First-principles data

Compound & Space group & System & Functional & Remark & Result & observed \\
\hline
TiZr3S4Se4 & P3m1 & -0.5% uniaxial strain along [1-100] & HSE06+D3 & - & computed smallest direct gap 0.987 eV; energy relative to the unstrained cell 0.276 meV/atom; uniaxial stress, positive in tension -0.617 GPa & - \\
monoclinic C6H3F3 & #15 & - & HSE12 & - & computed smallest direct gap 6.034 eV; hole mass (harmonic mean over directions) 4.633 m_e & - \\
tetragonal In2 Sn1 Te1 & #122 & - & r²SCAN & doubtful: the gap is so narrow that the bands may be crossed or inverted & computed smallest direct gap 0.032 eV & - \\
cubic Mg6 O8 Ti1 & #225 & - & CAM-B3LYP & - & computed smallest direct gap 8.828 eV & - \\
TeSe & P1 & -1% uniaxial strain along [100] & MN15-L & - & computed smallest direct gap 1.414 eV & unstrained Se0.5Te0.5 (alloy, P3121): optical gap = 0.75 eV (approximate, nominal composition, optical absorption) \\
monoclinic Be4 Hg1 Se1 Te4 & #8 & under 4.5 GPa pressure & r²SCAN & - & computed smallest direct gap 1.145 eV & - \\
C2N4O4S3 & C2/c & -2% biaxial strain in the (001) plane & TM & - & computed smallest direct gap 1.927 eV & - \\
zircon-type lutetium orthovanadate & - & (001)-plane biaxial strain: -1.5% & GGA-PBEsol & - & computed smallest direct gap 2.861 eV & unstrained LuVO4 (I41/amd): band gap = 3.8 eV (single crystal) \\
Cu3AgCd2Si2S4Te4 & C2 & - & HSE & - & computed smallest direct gap 1.113 eV & - \\
monoclinic C14H8S6 & #14 & under 1 GPa pressure & r²SCAN+D4 & - & computed smallest direct gap 1.325 eV & - \\
NaZnP & P-6m2 & - & HSE & - & computed smallest direct gap 1.582 eV; shear modulus (Hill average) 20.72 GPa; Young's modulus (Hill average) 53.65 GPa; elastic constant C11 143.8 GPa; elastic constant C12 53.38 GPa; elastic constant C13 3.45 GPa & - \\
PdS2I6 & P-1 & - & LDA & - & computed smallest direct gap 0.588 eV & - \\
orthorhombic Ag2 Ge1 Hg1 S2 Se2 & #42 & - & HISS+SOC & - & computed smallest direct gap 1.193 eV & - \\
CsGeSbCl6 & P312 & - & HSE & - & computed smallest direct gap 3.918 eV & - \\
monoclinic Al3 As2 Ga1 P2 & #6 & - & HSE06@PBE & - & computed smallest direct gap 2.126 eV & - \\
triclinic tellurium monoiodide (TeI) & #2 & - & HSE06@PBE & - & computed smallest direct gap 1.600 eV & TeI (α, P-1): optical gap = 1.32 eV (optical) \\
tetragonal Al1 In1 P2 & #115 & [001] axis strained uniaxially by +1% & GW (G₀W₀@PBE) & - & computed smallest direct gap 2.465 eV & In0.5Al0.5P (zincblende random alloy, F-43m): smallest direct gap = 2.6 eV (film, low-temperature optical absorption) \\
trigonal Cl4 Sb4 Se3 Te1 & #156 & - & TPSSh & - & computed smallest direct gap 1.639 eV & - \\
trigonal Cd5 Mg1 Te6 & #156 & - & HSE & - & computed smallest direct gap 1.714 eV & - \\
C5H8F4N2O & C2/c & - & r²SCAN+D3(BJ) & - & computed smallest direct gap 4.914 eV & - \\
In5AlP4As2 & P3m1 & +1% biaxial strain in the (11-20) plane & HSEsol & - & computed smallest direct gap 0.797 eV & - \\
brannerite-type zinc metavanadate & - & [001] axis strained uniaxially by +1% & mBJ & - & computed smallest direct gap 2.751 eV & unstrained ZnV2O6 (C2/m): smallest direct gap = 2.6 eV (powder, diffuse reflectance) \\
1T-hafnium disulfide & - & - & HSE06+D3 & - & computed smallest direct gap 2.850 eV; energy relative to the Fd-3m structure -9.44 meV/atom & - \\
rhombohedral Al5 As3 Ga3 Sb5 & #160 & - & HSE & - & computed smallest direct gap 0.422 eV & - \\